DFT results

With r²SCAN, we obtain for triclinic Mo4 Ta1 (space group P-1, triclinic) an a-axis lattice constant of 3.180 Å, a lattice constant b of 5.267 Å, a c-axis length of 5.267 Å, a crystallographic density D$_{x}$ of 11.69 g/cm3, a mean distance to the closest neighbouring atom of 2.739 Å and an average distance from Ta to its 8 nearest neighbors of 2.773 Å. With PBEsol, we obtain for orthorhombic Ag3 Al2 Au3 Ga1 Y3 (space group Imm2, orthorhombic) (+2.4% [001] uniaxial strain) an a-axis lattice constant of 4.701 Å, a lattice constant b of 14.13 Å, a c-axis length of 6.914 Å, a crystallographic density D$_{x}$ of 9.438 g/cm3, a mean distance to the closest neighbouring atom of 2.854 Å and a shortest bond length from Ag to its first coordination sphere of 2.839 Å. Calculations on rhombohedral Au1 C1 Nb2 (space group R-3m, rhombohedral) with r²SCAN yield an a-axis lattice constant of 3.166 Å, a c-axis length of 20.78 Å, a crystallographic density D$_{x}$ of 10.90 g/cm3 and a mean distance to the closest neighbouring atom of 2.363 Å. With r2SCAN+D3(BJ), we obtain for AtCl3 (space group Cmc21) an a-axis lattice constant of 6.659 Å, a lattice constant b of 9.931 Å, a c-axis length of 7.653 Å, a crystallographic density D$_{x}$ of 4.152 g/cm3, a mean distance to the closest neighbouring atom of 2.535 Å and a shortest bond length from At to its first coordination sphere of 2.460 Å. With r²SCAN, we obtain for triclinic Cl4 Pb1 Sn1 (space group P-1, triclinic) an a-axis lattice constant of 7.106 Å, a lattice constant b of 7.136 Å, a c-axis length of 7.903 Å, a crystallographic density D$_{x}$ of 4.318 g/cm3, a mean distance to the closest neighbouring atom of 2.706 Å and a shortest bond length from Cl to its first coordination sphere of 2.655 Å. Calculations on orthorhombic PtSi (space group Pnma, orthorhombic) ((100) biaxial strain, ε = -1.5%) with PBEsol yield an a-axis lattice constant of 5.671 Å, a lattice constant b of 3.553 Å, a c-axis length of 5.824 Å, a crystallographic density D$_{x}$ of 12.63 g/cm3, a mean distance to the closest neighbouring atom of 2.424 Å and a shortest bond length from Pt to its first coordination sphere of 2.424 Å. In experiments on PtSi (Pnma), a = 5.61, b = 3.6, c = 5.95 Å (powder, X-ray diffraction, on the paper's own axes). In experiments on unstrained PtSi (MnP type, Pnma), the density is 12.394 g/cm³ (X-ray density). With HSE06, we obtain for C40 CrSi2 (space group P6222) (-1% biaxial strain in the (0001) plane) an a-axis lattice constant of 4.307 Å, a c-axis length of 6.313 Å, a crystallographic density D$_{x}$ of 5.314 g/cm3, a mean distance to the closest neighbouring atom of 2.443 Å, a shortest bond length from Si to its first coordination sphere of 2.442 Å and a first-shell Si bond distance (max.) of 2.491 Å. Measurements on unstrained CrSi2 (C40, P6222) find a = 4.42, c = 6.35 Å and a density of 5 g/cm³ (pycnometry). Calculations on stannite Cu$_{2}$CdSnTe$_{4}$ with r²SCAN yield an a-axis lattice constant of 6.256 Å, a c-axis length of 12.37 Å, a crystallographic density D$_{x}$ of 5.958 g/cm3 and a mean distance to the closest neighbouring atom of 2.645 Å. In the lab, Cu2CdSnTe4 (I-42m) shows a = 6.198, c = 12.256 Å (powder) and a density of 6.1318 g/cm³ (tetragonal, calculated from lattice parameters, X-ray diffraction).